formula & space group & case & theory & remark & volume [Å³/atom] & observed \\
\hline
CsK2As & Fm-3m & - & SCAN+rVV10 & - & 35 & - \\
layered perovskite Rb2MgF4 & - & +2% uniaxial strain along [100] & r2SCAN+D3(BJ) & - & 16 & - \\
Tl4GeBi2S & I-42m & - & SevenNet-l3i5 (machine-learned potential) & - & 37 & - \\
AgRuAu2 & I-4m2 & - & HSE & - & 17 & - \\
NiCu3In2 & P-3m1 & +2.4% biaxial strain in the (10-10) plane & r²SCAN & - & 15 & - \\
Na3TiCo2O6 & C2/m & - & GGA-PBEsol & doubtful & 10 & - \\
A15 Mo3Sn & Pm-3n & - & GGA-PBEsol & - & 16 & - \\
TiVB4 & Immm & - & HISS & - & 8 & - \\
Mg4Rh3Ni & R-3m & - & PET-OMat-S (machine-learned potential) & - & 15 & - \\
Ba2ZnAsSb & P21/m & - & HSE & - & 35 & - \\
MgCdZnTeSe2 & C2 & - & GGA-PBEsol & - & 27 & - \\
YPt3Ga4 & P4/mmm & - & PET-OMat-S (machine-learned potential) & - & 19 & - \\
K2TlAsCl6 & R3 & -0.8% biaxial strain in the (11-20) plane & GGA-PBEsol & - & 30 & - \\
rhombohedral BaTiO3 & R3m & +1% biaxial strain in the (10-10) plane & rigid-ion Morse (force field) & doubtful & 13 & unstrained BaTiO3 (R3m): volume 12.84 Å³/atom (diffraction) \\
Rh3Sn & Fmmm & - & r²SCAN & - & 15 & - \\
AuLiF6 & R-3 & - & GGA-PBEsol & - & 13 & - \\
TaVIr6Al4 & I4/mmm & - & GGA-PBEsol & - & 14 & - \\
B1 lead selenide & - & - & GFN1-xTB (tight binding) & - & 26 & volume 28.67 Å³/atom (298 K, diffraction) \\
InAl3N2As2 & P3m1 & -1% biaxial strain in the (11-20) plane & vdW-DF2 & - & 19 & - \\
NaCa2TaO5 & Immm & - & r²SCAN & - & 14 & - \\
Sr2NiCuSb2 & P-6m2 & +1.2% biaxial strain in the (0001) plane & HISS+SOC & - & 26 & - \\
Ag3NbS2TeSe & Cm & +1% biaxial strain in the (001) plane & SevenNet-0 (machine-learned potential) & - & 30 & - \\
HfTi3Ru2Pt2Sb4 & C2 & - & r²SCAN & - & 20 & - \\
Nb3PtN & Pmmm & - & r²SCAN & - & 15 & - \\